First-principles data

LDA run on PdTe (F-43m) finished: formation energy = -0.12 eV/atom [expt.: PdTe (kotulskite, P63/mmc): formation enthalpy = -37.7 kJ/mol, or -0.195 eV/atom (298.15 K)]
rMS-RPBEl run on cubic IrPt3 (Pm-3m) finished: calculated band gap = 0.00 eV
vdW-DF-cx run on Sc4Au3Cu (P4/mmm), +0.75% biaxial strain in the (001) plane finished: density of states within about 0.2 eV of the Fermi level = 0.759 states/eV per atom
PET-OMAD-S (machine-learned potential) run on L12 Pd3Sn (Pm-3m), +3% biaxial strain parallel to (111) finished: volume = 16.2 Å³/atom [expt.: unstrained Pd3Sn (Pm-3m): volume = 15.71 Å³/atom (diffraction)]